DFT results

compound & space group & system & measured & functional & result \\
\hline
CsYbS$_2$ & R-3m, #166 & - & a = 4.022, c = 23.914 Å & hybrid DFT (HSE06) & lattice constant a 4.012 Å; lattice constant c 24.01 Å; density 5.507 g/cm³; mean distance to the nearest neighbour 2.907 Å; shortest distance between two atoms 2.722 Å \\
FeCo5Ni2 & I4/mmm & (100) surface, 6.9 Å film & - & DFT (PBEsol) & net moment 1.57 μB per atom \\